Calculated properties

GGA-PBE predicts that CuCoPtNi (Pmmm) (+0.75% biaxial strain in the (100) plane) has a density of states at the Fermi level of 1.271 states/eV per atom, a mean Fermi velocity of 2.620 10⁵ m/s, a spin polarisation near the Fermi level of -63.76 % and a largest spin moment on one atom of 1.773 μB.
DFT-LDA gives HfPdSe<sub>2</sub>Te<sub>2</sub> (Pm) a theoretical band gap of 0.00 eV.
r²SCAN gives Si<sub>8</sub>C<sub>3</sub>Ge<sub>5</sub> (Pm) (at 4 GPa) a longest distance from C to its first shell of neighbours of 2.134 Å and a change in volume of -3.784 %.
Measurements on ZnTe (F-43m) find a shear modulus of 23.5 GPa, a Young's modulus of 61 GPa (literature aggregate value), a C11 of 71.34 GPa (cubic, single crystal, 298 K), a C12 of 40.78 GPa (cubic, single crystal, 298 K) and a C44 of 30.8 GPa (cubic). WC predicts that zinc telluride (F-43m) has a shear modulus (Hill average) of 24.38 GPa, a Young's modulus (Hill average) of 63.10 GPa, an elastic constant C11 of 72.15 GPa, an elastic constant C12 of 40.60 GPa and an elastic constant C44 of 32.63 GPa.
GGA-PBE predicts that Al<sub>4</sub>P<sub>3</sub>As (Amm2) has a mean electron mass of 0.31 m_e.
SevenNet-l3i5+D3(BJ) (machine-learned potential) gives ScCu<sub>2</sub>GaO<sub>4</sub> (C2/m) an energy of formation of -1.85 eV/atom.
MS2 predicts that Ag<sub>2</sub>V<sub>3</sub>S<sub>6</sub>Te (P-62m) (+2.4% uniaxial strain along [1-100], other dimensions held) has a density of states within about 0.4 eV of the Fermi level of 0.465 states/eV per atom.
PET-OMat-S (machine-learned potential) predicts that Hf3Sn (Fm-3m) has a lowest optical phonon at the zone centre (negative if imaginary) of 86.24 cm⁻¹.
PET-OMAD-S (machine-learned potential) gives CrSi (P213) (+2% biaxial strain in the (001) plane) an energy relative to the unstrained cell of 9.656 meV/atom and a mean in-plane stress, positive in tension of 6.417 GPa.
GGA-PBEsol predicts that Cu<sub>4</sub>In<sub>3</sub>GaO<sub>8</sub> (P2/m) has a volume of 13.0 Å³/atom.
GGA-PBE predicts that InGa<sub>2</sub>AlO<sub>6</sub> (R3) (R3 order with 23% unlike pairs) (remark: doubtful: it includes the strain energy of another functional's geometry) has an energy relative to the R3 order with 54% unlike pairs of 4.760 meV/atom.
PBE+U gives SrCr2Si2O8 (P-3c1) a net moment of 0.00 μB/atom.
Experiment gives unstrained TiO2 (anatase, I41/amd) a smallest direct gap of 3.5 eV. GW (G₀W₀@PBE) gives titania (Fd-3m) (-2.4% uniaxial strain along [001]) a theoretical smallest direct gap of 5.330 eV.
In the lab, unstrained Ba2YNbO6 (Fm-3m) shows a = 8.434 Å (295 K, powder XRD). In the lab, unstrained Ba2YNbO6 (Fm-3m) shows a density of 6.11 g/cm³. GGA-PBEsol predicts that cubic double perovskite barium yttrium niobate (-2% biaxial strain in the (111) plane) has a lattice constant a of 8.349 Å, a density of 6.312 g/cm³, a mean distance to the nearest neighbour of 2.186 Å, a shortest distance from Ba to its first shell of neighbours of 2.914 Å, a longest distance from Ba to its first shell of neighbours of 3.050 Å and a strain normal to the (111) plane of 1.907 %.
GGA-PBE gives SnSiGe<sub>2</sub> (P3m1) (+1% biaxial strain in the (0001) plane) a volume of 26.3 Å³/atom.
PET-MAD-S 1.6 (machine-learned potential) gives RbKAs<sub>2</sub>F<sub>12</sub> (P-1) a lowest optical phonon at the zone centre (negative if imaginary) of 47.64 cm⁻¹.
rigid-ion Morse (force field) predicts that SnSiO4 (P21/c) (-1% uniaxial strain along [100]) has an energy relative to the unstrained cell of 1.092 meV/atom and a uniaxial stress, positive in tension of -3.479 GPa.
GGA-PBE gives FeMn<sub>2</sub>Sn<sub>2</sub> (Pnma) a lattice constant a of 7.400 Å, a lattice constant b of 5.387 Å and a lattice constant c of 8.302 Å.
When unstrained V3Si (Pm-3n) is measured, the volume is 13.30 Å³/atom (diffraction). r²SCAN gives cubic trivanadium silicide (+0.5% biaxial strain in the (111) plane) a volume of 12.8 Å³/atom.
PBE+D3(BJ) gives titanium(IV) sulfide (P-3m1) (+1.5% biaxial strain in the (0001) plane) a mean Fermi velocity of 3.004 10⁵ m/s, an energy relative to the unstrained cell of 3.732 meV/atom and a mean in-plane stress, positive in tension of 2.445 GPa.
r²SCAN predicts that HfTi<sub>3</sub>Si<sub>4</sub> (Pmmm) has a volume of 15.2 Å³/atom.
DFT-LDA gives CdHgO2 (P4/mmm) a density of states within about 0.2 eV of the Fermi level of 0.180 states/eV per atom and a mean Fermi velocity of 3.582 10⁵ m/s.
PBE0 predicts that niobium(IV) bromide (C2/m) (+4.5% biaxial strain in the (100) plane, other dimensions held) has a theoretical smallest direct gap of 2.488 eV.
GGA-PBEsol gives Hf<sub>2</sub>SnGeO<sub>8</sub> (Cmm2) a lowest optical phonon at the zone centre (negative if imaginary) of 88.53 cm⁻¹, a mean electronic relative permittivity of 4.661 and a long-wavelength refractive index (mean over directions) of 2.159.
r²SCAN gives YSc4N5 (R-3m) an energy of formation of -2.11 eV/atom.
DFT-LDA predicts that SnGe<sub>2</sub>SiO<sub>8</sub> (C2/m) (-3% biaxial strain in the (001) plane) has a volume of 9.1 Å³/atom.
PBEsol+D3(BJ) gives InAlPAs (Pmm2) a mean electron mass of 0.10 m_e.
MACE-MPA-0 (machine-learned potential) predicts that PbRu<sub>3</sub>O<sub>8</sub> (C2/m) (remark: without LO-TO splitting) has a top optical phonon of 618 cm-1.
GGA-PBEsol gives MnPtCo6 (P4/mmm) (+1.12% shear strain between [001] and [100]) (remark: not the ground state) a theoretical band gap of 0.00 eV.
PBE0@PBE predicts that LaYGa<sub>2</sub>O<sub>6</sub> (P4/mmm) (at 2 GPa) has a theoretical band gap of 5.52 eV.
GGA-PBEsol predicts that SrPbZrTiO6 (P4mm) (-1.5% uniaxial strain along [001]) has a volume of 13.1 Å³/atom.
r²SCAN gives TiTa<sub>5</sub>Ru<sub>6</sub> (P2/m) (-1% biaxial strain in the (010) plane) a lattice constant a of 5.355 Å, a lattice constant b of 4.407 Å, a lattice constant c of 7.872 Å, a density of 14.01 g/cm³, a mean distance to the nearest neighbour of 2.625 Å and a shortest distance from Ru to its first shell of neighbours of 2.557 Å.